First-principles data

[MACE-MPA-0 (machine-learned potential)] AlIn3Sn2S2 (space group C2, monoclinic): shear modulus (VRH average) = 13.18 GPa, Hill-averaged Young's modulus = 36.10 GPa, ν_VRH = 0.369, v_L (polycrystal) = 3.686 km s⁻¹, shear sound speed (polycrystalline) = 1.677 km s⁻¹, θ_D from elastic constants = 181.5 K
[PET-OMat-S (machine-learned potential)] TaNiGe2 (space group P4/mmm, tetragonal) (remark: doubtful: the cell is unstable against strain in DFT): C11 = 108.2 GPa, C12 = 200.9 GPa, C13 = 131.6 GPa, C33 = 209.3 GPa, C44 = 31.36 GPa
[hybrid DFT (HSE06)] Cu2HgSiSe4 (space group I-42m, tetragonal), -3% (001) biaxial strain (remark: without LO-TO splitting): highest-frequency Γ mode without LO–TO splitting = 440 cm^-1
[DFT (r2SCAN)] TaIrSi (space group F-43m, cubic), -3% axial strain in the [111] direction: average volume per atom = 17.1 A^3/atom; vs experiment: unstrained TaIrSi (Pnma): volume = 14.64 Å³/atom (diffraction)
[HSE06+D3(BJ)] Hf3SeS5 (space group R3, rhombohedral): calculated smallest valence-to-conduction band gap at the same k-point = 2.220 eV, harmonic average of the effective mass of holes over crystal directions = 0.573 m0; vs experiment: Hf3SeS5 (alloy, P-3m1): band gap = 1.73 eV (300 K, optical absorption edge)
[hybrid DFT (HSE06)] delafossite PdCoO2, shear strain of +1.2% between the [11-20] and [0001] directions: density of states within about 0.2 eV of the Fermi energy = 0.078 states/eV per atom
[RS-DDH] Fr2KYBr6 (space group Fm-3m, cubic): calculated bandgap = 6.76 eV
[DFT (PBEsol)] wurtzite AlP (space group P63mc), at 6 GPa: average volume per atom = 19.2 A^3/atom
[DFT (LDA)] NbAs (space group I41md, tetragonal) (remark: without LO-TO splitting): highest-frequency Γ mode without LO–TO splitting = 276 cm^-1; vs experiment: highest zone-centre phonon = 275 cm⁻¹ (body-centred tetragonal, non-centrosymmetric (C4v), single crystal, 300 K, Raman spectroscopy)
[SG4] rock-salt HfC (space group Fm-3m, cubic), +3% (111) biaxial strain: density of states within about 0.2 eV of the Fermi energy = 0.151 states/eV per atom, mean carrier speed at the Fermi energy = 5.843 10⁵ m/s, strain energy E_s = 35.48 meV per atom, avg. in-plane stress (+ = tension) = 14.85 GPa
[DFT (r2SCAN)] Sc3Ni2Hg (space group P4/mmm, tetragonal), cell parameters taken from Sc3Ni2Zn: lowest ω_opt(Γ) (< 0 if imaginary) = 73.61 cm^-1
[WC] GaBr2I (space group P63/mmc, hexagonal), -1.5% (11-20) biaxial strain: strain energy E_s = 0.581 meV per atom, avg. in-plane stress (+ = tension) = -0.158 GPa
[DFT (PBEsol)] HfAuZnIn (space group F-43m, cubic): lowest ω_opt(Γ) (< 0 if imaginary) = 91.13 cm^-1, mean free path l_e of conduction electrons at 300 K = 5.189 nm
[DFT (PBEsol)] Sr2CuAgF8 (space group Fmmm, orthorhombic): average volume per atom = 14.7 A^3/atom
[GFN1-xTB (tight binding)] TiMoS2Se2 (space group P-6m2, hexagonal) (remark: doubtful: it relaxed to a cell whose proportions differ from the given one's by over 8%): calculated bandgap = 0.00 eV
[PET-MAD-S 1.6 (machine-learned potential)] In3GaSbPAs2 (space group Cm, monoclinic): average volume per atom = 27.8 A^3/atom